Computed values

germanium(II) oxide (GeO) (P2_1/c) was studied in r²SCAN, where its total magnetic moment per atom equals 0.00 μB per atom.
Experimentally, Ag (Fm-3m) has a mean surface energy of 1.12 J/m² (polycrystal). Within r²SCAN, the (331) surface of Ag (Fm-3m) is found to have an E_surf of 1.04 J/m².
Within r²SCAN, Al4SiC4 (P6_3mc) is found to have a total magnetic moment per atom of 0.00 μB per atom.
GaP on GaAs at −1% strain, cation first was studied in VASP (LAK) (remark: positive if it keeps its carrier in the second material), where its valence band offset equals 0.414 eV and its conduction band offset (CBO) equals -0.104 eV.
Within r²SCAN+rVV10, rock-salt rubidium iodide (Fm-3m) is found to have a total magnetic moment per atom of 0.00 μB per atom.
Experimentally, HgCl2 (Pnma) has a formation enthalpy of -0.7749 eV/atom (298.15 K). Within HSE06+D3, mercury dichloride (HgCl2) (Pnma) is found to have an E_form of -0.80 eV per atom.
Within HSE (33% exact exchange), AlN with 4% GaN, doped with 10^16 cm⁻³ Mg, grown at 1150 °C with anion share 1 is found to have an acceptor ionisation energy of 0.891 eV.
Within HSE06, Rb2SrCl4 (C2) is found to have a calculated bandgap energy of 6.18 eV.
In experiments on Ca3GeO5 (triclinic, P-1), the density is 3.55 g/cm³. Within r²SCAN, Ca3GeO5 (P6_3mc) is found to have a mass per unit volume of 3.77 g/cc, an energy relative to competing phases of 196 meV/atom and an E_coh per atom of 5.40 eV per atom.
KNaRu3As3 (P4mm) was studied in r²SCAN+rVV10, where its total magnetic moment per atom equals 0.00 μB per atom.
Si: the Si(001) surface with 1 P and 1 H added, and 3 Si removed, structure 7f6780 was studied in r²SCAN, where its total energy change from the initial state equals -0.84 eV.
Experimentally, PbVO3Cl (Pnma) has a band gap of 2.25 eV (powder, diffuse reflectance). Within r²SCAN+rVV10, PbVO3Cl (Pca2_1) (spin-unpolarized) is found to have a calculated bandgap energy of 1.93 eV.